First-principles data

rev-vdW-DF2 predicts that ZnPt2Ru [I-4m2, No. 119] has an electronic DOS in a window of about ±0.2 eV centered on the Fermi energy of 1.039 states/eV per atom and a Fermi velocity averaged over the Fermi surface of 1.977 10⁵ m/s. MS-PBEl predicts that Al2Hf4CN [P-3m1, No. 164] has an average volume per atom of 16.0 Å^3/atom. HISS predicts that TaSn3C [Pm-3m, No. 221] has a computed energy band gap of 0.00 eV. optPBE-vdW gives B2 RhTi [Pm-3m, No. 221] an average volume per atom of 15.1 Å^3/atom. In experiments on RhTi (P4/mmm), the volume is 14.60 Å³/atom (diffraction). HSE predicts that Ti4Sc2O11 [C2/m, No. 12] has an average volume per atom of 11.7 Å^3/atom. HSE gives Sn2Au [Pnnm, No. 58] (remark: doubtful: it includes the strain energy of another functional's geometry) a formation energy from the elements of -0.08 eV atom⁻¹. In the lab, Sn2Au (Pbca) shows a formation enthalpy of -42.61 kJ/mol (solution calorimetry). GGA-PBEsol gives AuLaS3 [P2_1/m, No. 11] a harmonic average of the effective mass of holes over crystal directions of 1.082 mₑ, a polycrystalline shear modulus in the Voigt-Reuss-Hill approximation of 13.48 GPa, a VRH Young's modulus of 37.00 GPa, a Γ-point frequency of the computational cell's topmost phonon branch of 347.8 1/cm, a Poisson's ratio (Hill) of 0.372 and a longitudinal wave speed c_L in a polycrystal of 3.346 km/s. r²SCAN predicts that ordered GaP0.5Sb0.5 [P3m1, No. 156] has an electronic DOS in a window of about ±0.2 eV centered on the Fermi energy of 0.024 states/eV per atom. HSE gives Sc2TmO4I [P4/mmm, No. 123] a net spin moment of 0.25 Bohr magnetons per atom. vdW-DF-cx gives ZnK4Sb2 [R-3m, No. 166] (remark: doubtful) a harmonic average of the effective mass of holes over crystal directions of 1.666 mₑ. AM05 gives CsBrF2 [R-3m] (+0.75% biaxial strain in the (0001) plane) a strain energy per atom of -0.141 meV/atom and an average in-plane stress (tensile positive) of 0.119 GPa. GGA-PBEsol predicts that Rb2PbZn2S4 [C2/m] has a speed of sound (shear waves, polycrystal) of 1.950 km/s and a θ_D from the mean sound velocity of 219.4 K. SOGGA11 gives ZnCu3 [P4/mmm, No. 123] a product of resistivity and electron mean free path in the ab plane of 7.434 10⁻¹⁶ Ω m² and a ρ_0 × λ (∥ c) of 8.255 10⁻¹⁶ Ω m². LDA gives Pb3GeSn2 [P3m1, No. 156] an average volume per atom of 34.4 Å^3/atom. EAM (force field) predicts that Mo5Ti [Cmmm, No. 65] has an average volume per atom of 15.9 Å^3/atom. MEAM (force field) predicts that AlPt3 [Pm-3m, No. 221] (-3.6% biaxial strain in the (001) plane) has a strain energy per atom of 39.26 meV/atom and an average in-plane stress (tensile positive) of -13.18 GPa. PBEsol+D3(BJ) gives ordered In0.5Ga0.5Se [P3m1, No. 156] (at 1 GPa) an average volume per atom of 24.4 Å^3/atom. r²SCAN predicts that WGe2 [I4/mmm] has an a-axis length of 3.324 Å, a unit-cell edge length c of 8.178 Å, a ρ_calc of 12.10 g cm⁻³, a mean nearest-neighbour (NN) spacing of 2.667 Å and an average distance d_avg from W to the 10 nearest atoms of 2.712 Å. Experimentally, it has a = 3.32, c = 8.192 Å (β, MoSi2 type, synthesised at high pressure) and a density of 12.1 g/cm³ (MoSi2 type, X-ray density, Ge-rich limit of homogeneity range, X-ray powder diffraction). MACE-MPA-0 (machine-learned potential) predicts that ZnCo4V3 [R-3m, No. 166] (on the lattice of Ti3Co4Zn) (remark: without LO-TO splitting) has a highest Γ-point phonon frequency of 208 1/cm. GGA-PBEsol predicts that GaNb8 [Fmmm, No. 69] has an electronic DOS in a window of about ±0.2 eV centered on the Fermi energy of 0.924 states/eV per atom, a polycrystalline shear modulus in the Voigt-Reuss-Hill approximation of 52.41 GPa, a VRH Young's modulus of 143.3 GPa, a Poisson's ratio (Hill) of 0.367, a longitudinal wave speed c_L in a polycrystal of 5.355 km/s and a speed of sound (shear waves, polycrystal) of 2.456 km/s. GGA-PBEsol predicts that Pb5SnPt6 [R32, No. 155] has a formation energy from the elements of -0.28 eV atom⁻¹. GGA-PBEsol predicts that Ti2VSiC4 [P3m1, No. 156] (-1.5% uniaxial strain along [11-20]) has an electronic DOS in a window of about ±0.2 eV centered on the Fermi energy of 0.349 states/eV per atom, a strain energy per atom of 1.931 meV/atom and a uniaxial tensile stress (negative in compression) of -3.562 GPa. GGA-PBEsol predicts that Ta2CO [P3m1, No. 156] has an elastic tensor component C13 of 177.9 GPa, an elastic tensor component C33 of 458.1 GPa, an elastic tensor component C44 of 64.06 GPa, a Drude plasma energy ħω_p averaged over directions of 2.015 eV, a free-carrier plasma energy in the ab plane of 2.219 eV and a ħω_p,c of 1.530 eV. r²SCAN gives wurtzite AlAs [P6_3mc, No. 186] (-3.6% uniaxial strain along [0001]) an a-axis length of 4.033 Å, a unit-cell edge length c of 6.349 Å, a ρ_calc of 3.783 g cm⁻³, a mean nearest-neighbour (NN) spacing of 2.422 Å, a min. As–1NN distance of 2.422 Å and a largest As–ligand distance in the first coordination shell of 2.447 Å. Experimentally, unstrained AlAs (F-43m) has a density of 3.73 g/cm³ (300 K).